Computed values

formula  space group  system  experimental value  theory  remark  result
indium(II) telluride  C2/m  -  InTe (I4/mcm): formation enthalpy = -17.2 kcal/mol (298 K)  r²SCAN+rVV10  -  heat of formation -0.43 eV per atom
Sc3Hf2Ge3  P63/mcm  (10-10) surface  -  r2SCAN  on the Sc side of (10−10), C next to Sc, H to Hf and Sc  EFS(CH4 dissociation, adjacent fragments, r²SCAN) -1.48 eV
BaHf12S8  P21/m  -  -  r2SCAN  -  heat of formation -1.34 eV per atom
Mg4ZnSe5  R3m  -  -  r²SCAN+rVV10  -  heat of formation -1.31 eV per atom
Zr10ON10  R3m  -  -  r2SCAN  -  net spin moment 0.00 Bohr magnetons per atom
V5O9  C2/c  -  -  r2SCAN  -  maximum on-site magnetic moment 1.16 μ_B; saturation magnetisation μ_0M_s 0.54 T; absolute DOS spin polarization at EF 100 %; min(E_non-FM) − EFM 20 meV per magnetic atom
CsMgAlTe3  C2/c  -  -  HSE06  -  computed Eg (direct) 2.93 eV; computed band gap including spin-orbit coupling 2.66 eV
Li4Ca3Si2N6  C2/c  -  -  PBEsol ΔSCF, scaled to measurement  -  estimated lowest 4f→5d absorption energy of Ce³⁺ 1.72 eV
TaO(BO3)  Imma  -  -  r²SCAN+rVV10  -  heat of formation -2.84 eV per atom
Ca2Mg3Au9  C222  -  -  r2SCAN  -  net spin moment 0.00 Bohr magnetons per atom
RbCuThSeS2  Cmcm  (130) slab  -  r2SCAN  -  surface energy γ 0.44 J m⁻²
Ca2AgSi2  C2/m  -  -  r2SCAN  -  net spin moment 0.00 Bohr magnetons per atom